First-principles data

DFT-r2SCAN predicts that FePd3 (space group Pm-3m, #221) (lattice fixed to that of FeCo3) (remark: without LO-TO splitting) has a highest-frequency Γ mode without LO–TO splitting of 381 cm-1.
Experiment gives InGaP2 (alloy, F-43m) a highest zone-centre phonon of 372 cm⁻¹ (infrared transmission). DFT-PBEsol gives CuAu-ordered InGaP2 (space group P-4m2) (remark: without LO-TO splitting) a highest-frequency Γ mode without LO–TO splitting of 337 cm-1.
DFT-PBEsol gives KZnLaH6 (space group P3m1, #156) (sheared by +1.5% between the [0001] and [1-100] axes) (remark: without LO-TO splitting) a highest-frequency Γ mode without LO–TO splitting of 1306 cm-1.
SevenNet-0+D3(BJ) (machine-learned potential) gives In2GaAlO6 (space group R3, #146) (remark: without LO-TO splitting) a highest-frequency Γ mode without LO–TO splitting of 636 cm-1.
MACE-MPA-0+D3(BJ) (machine-learned potential) gives Pb2SnTiO6 (space group P4/mmm) (remark: without LO-TO splitting) a highest-frequency Γ mode without LO–TO splitting of 728 cm-1.
SevenNet-0 (machine-learned potential) gives HgGaSn2O6 (space group R3, #146) (remark: without LO-TO splitting) a highest-frequency Γ mode without LO–TO splitting of 594 cm-1.
As measured, Si0.5Ge0.5 (diamond-type random alloy, Fd-3m) has a highest zone-centre phonon of 490 cm⁻¹ (film, 300 K, Raman scattering). revTPSS gives zinc-blende SiGe (space group F-43m) (remark: without LO-TO splitting) a highest-frequency Γ mode without LO–TO splitting of 409 cm-1.
EAM (force field) predicts that CoCu (space group C2/m) (remark: without LO-TO splitting) has a highest-frequency Γ mode without LO–TO splitting of 300 cm-1.
DFT-PBEsol predicts that ThTc2Si2 (space group I4/mmm, #139) ((001) biaxial strain, ε = -0.8%) (remark: without LO-TO splitting) has a highest-frequency Γ mode without LO–TO splitting of 384 cm-1.
MACE-MPA-0 (machine-learned potential) gives V3WSi8 (space group Immm, #71) (remark: without LO-TO splitting) a highest-frequency Γ mode without LO–TO splitting of 378 cm-1.
Experimentally, unstrained Mg2Sn (antifluorite, Fm-3m) has a highest zone-centre phonon of 221 cm⁻¹ (ceramic, 300 K, Raman spectroscopy). DFT-PBE predicts that Mg2Sn (space group Fm-3m, #225) (lattice fixed to that of Mg2Pb) (remark: without LO-TO splitting) has a highest-frequency Γ mode without LO–TO splitting of 194 cm-1.
DFT-PBE predicts that Cu2GaAlO4 (space group P-3m1, #164) (remark: without LO-TO splitting) has a highest-frequency Γ mode without LO–TO splitting of 747 cm-1.